First-principles data

Cd3Se2Te4Zn3 (#6)
functional: DFT-PBEsol
V/N: 28.9 Å^3/atom

cubic perovskite yttrium orthoaluminate
functional: DFT-PBEsol
V/N: 9.9 Å^3/atom
measured: YAlO3 (P63/mmc): volume 12.34 Å³/atom (diffraction)

Pb2Sr (#164)
functional: hybrid DFT (HSE06)
V/N: 35.1 Å^3/atom

CaMgN3Nb (#5)
functional: hybrid DFT (HSE06)
V/N: 13.9 Å^3/atom

ordered CaMg0.75Cd0.25 (#229)
functional: hybrid DFT (HSE06)
V/N: 30.9 Å^3/atom

Co3Ni3Pt2 (#59), 2/2 SL
functional: DFT (LDA)
V/N: 11.3 Å^3/atom

CaH6MgSr (#164), 2/2 SL
functional: DFT (LDA)
V/N: 10.5 Å^3/atom

Ba2Sr2Pt2AuZn (P3m1), 4 + 4 superlattice
functional: DFT-PBEsol
V/N: 35.0 Å^3/atom

germanium diselenide (#122)
functional: DFT-PBEsol
V/N: 26.7 Å^3/atom

Mo4AlRuN2 (P-6m2), 2 + 2 superlattice
functional: DFT (r2SCAN)
V/N: 12.6 Å^3/atom

Cu2SiGeAs2S2 (R3m), 2 + 2 superlattice
functional: DFT (r2SCAN)
V/N: 19.5 Å^3/atom

Co3Fe3Pd2Pt2 (#25), 1/1 SL
functional: MACE-MPA-0 (machine-learned potential)
V/N: 13.4 Å^3/atom